Computed values

Calculations on ordered Sn0.5Si0.5SSe (C2) with DFT-HSE06 (remark: doubtful) yield a mean electron mass of 0.99 m_e. With DFT-HSE06, we obtain for SrPdH6 (R-3m) an energy of formation of -0.30 eV/atom. With DFT-r2SCAN, we obtain for chalcopyrite copper indium ditelluride (-1% equibiaxial strain in (110)) a lowest optical phonon at the zone centre (negative if imaginary) of 50.18 cm⁻¹. With PET-MAD-S 1.6 (machine-learned potential), we obtain for ordered Ga2.5Al0.5N2P (P3m1) an elastic constant C44 of 67.51 GPa, a Poisson's ratio (Hill average) of 0.280, a Vickers hardness (empirical estimate) of 10.82 GPa, a longitudinal speed of sound in a polycrystal of 6.896 km/s, a transverse speed of sound in a polycrystal of 3.810 km/s and an elastic Debye temperature of 526.4 K. When NaO3 (Imm2) at ambient pressure is measured, the volume is 13.33 Å³/atom (diffraction). With AM05, we obtain for sodium ozonide (NaO3) (P21) (under 20 GPa pressure) (remark: doubtful: the cell's symmetry or starting geometry may have kept it from a lower structure) a volume of 9.2 Å³/atom. Measurements on CuInSe2 (I-42d) find a formation enthalpy of -200 kJ/mol. Calculations on CuInSe2 (P3m1) with DFT-PBEsol yield an energy of formation of -0.35 eV/atom. With DFT-r2SCAN, we obtain for MgAg2Te2 (P-3m1) an energy of formation of -0.43 eV/atom. With DFT-PBEsol, we obtain for the Mn-Ru-Bi compound MnRu2Bi (Fm-3m) a bulk modulus of 197 GPa. With DFT (LDA), we obtain for Br2 Ge1 I2 In2 (C2/m) (remark: doubtful: it includes the strain energy of another functional's geometry) an energy of formation of -0.71 eV/atom. Calculations on ZrNbAs (zirconium niobium arsenide) (I4/mmm) (fixed ZrNbSb cell) with TM yield a density of states within about 0.2 eV of the Fermi level of 0.581 states/eV per atom. With PET-OMat-S (machine-learned potential), we obtain for Al3P2N (I-4m2) (remark: without LO-TO splitting) a top optical phonon of 525 cm-1. Calculations on the Nb-Mo-Cu compound NbMo2Cu (P4/mmm) with DFT-HSE06 (remark: without LO-TO splitting) yield a top optical phonon of 267 cm-1. With AM05, we obtain for Al1 Pd1 Pt2 Ti3 Zn2 (Amm2) (remark: doubtful: it includes the strain energy of another functional's geometry) an energy of formation of -0.76 eV/atom. Calculations on Heusler TaNi2Al with WC (remark: without LO-TO splitting) yield a top optical phonon of 311 cm-1. With DFT-r2SCAN, we obtain for ordered Na1.5Rb0.5AgBi (Pm) (remark: doubtful) a mean electronic relative permittivity of 10.63 and a long-wavelength refractive index (mean over directions) of 3.260. Calculations on B2 P1 Sb1 (R3m) with DFT-PBEsol (remark: without LO-TO splitting) yield a top optical phonon of 777 cm-1. Calculations on the Ba-Mg-Pd-Zn compound BaMgPd2Zn2 (P-3m1) (+1% equibiaxial strain in (11-20)) with GAM yield a volume of 23.4 Å³/atom. Calculations on C1 Ge5 Si6 (P31m) with DFT-HSE06 yield a density of 3.966 g/cm³, a mean distance to the nearest neighbour of 2.185 Å, a lattice constant a of 6.509 Å, a lattice constant c of 6.204 Å, a mean distance from C to its 4 nearest neighbours of 1.945 Å and a mean distance from Ge to its 4 nearest neighbours of 2.398 Å. With MACE-MPA-0 (machine-learned potential), we obtain for dipalladium silicide (Pd2Si) (R-3m) a lowest optical phonon at the zone centre (negative if imaginary) of 110.9 cm⁻¹. With HSE06+D3(BJ), we obtain for La2SeF2Cl2 (R-3m) a bulk modulus of 49 GPa. With DFT-HSE06, we obtain for the Ti-Mo-Al compound Ti4MoAl (P4/mmm) a volume of 16.3 Å³/atom. Calculations on MgAgP (magnesium silver phosphide) (P4/nmm) with DFT-PBEsol yield an elastic constant C44 of 39.41 GPa, a Poisson's ratio (Hill average) of 0.319, a longitudinal speed of sound in a polycrystal of 5.117 km/s, a transverse speed of sound in a polycrystal of 2.640 km/s and an elastic Debye temperature of 340.5 K. Calculations on hexagonal-diamond Ge (P63/mmc) (-2% uniaxial strain along [1-100]) with GFN1-xTB (tight binding) yield an energy relative to the unstrained cell of 2.874 meV/atom and a uniaxial stress, positive in tension of -1.836 GPa. With DFT-r2SCAN, we obtain for Ge1 Hf1 O8 Sn2 (Immm) (remark: without LO-TO splitting) a top optical phonon of 823 cm-1. With GFN1-xTB (tight binding), we obtain for SnGeSi (C2/m) (-2.4% biaxial strain in the (100) plane, other dimensions held) a lowest optical phonon at the zone centre (negative if imaginary) of 38.69 cm⁻¹. Calculations on the Au-Ni compound AuNi7 (Fm-3m) with PBEsol+DMFT yield a calculated band gap of 0.00 eV. Calculations on PbSnSeS (Pmm2) (+3% biaxial strain in the (100) plane, other dimensions held) with DFT-r2SCAN yield a mean distance to the nearest neighbour of 2.841 Å, a shortest distance from Sn to its first shell of neighbours of 2.713 Å and a longest distance from Sn to its first shell of neighbours of 3.463 Å. Calculations on GdIr3Pt2 (Cmmm) with DFT-r2SCAN yield a net moment of 1.15 μB/atom. Experimentally, unstrained BaMoO4 (I41/a) has a volume of 16.67 Å³/atom (298 K, diffraction). With DFT-PBEsol, we obtain for scheelite-type barium molybdate(VI) (+0.8% [100] uniaxial strain) a volume of 16.4 Å³/atom. With rev-vdW-DF2, we obtain for Ba4AsI5 (C2/m) a mean electron mass of 0.47 m_e. With DFT-HSE06, we obtain for Be3 Se1 Te3 Zn1 (Pm) (+2% equibiaxial strain in (100)) a lattice constant a of 6.886 Å, a lattice constant b of 4.065 Å, a lattice constant c of 7.081 Å, a density of 4.943 g/cm³, a mean distance to the nearest neighbour of 2.394 Å and a shortest distance from Se to its first shell of neighbours of 2.288 Å. With DFT-PBEsol, we obtain for LuAlTa2O8 (P2/m) an energy of formation of -3.08 eV/atom.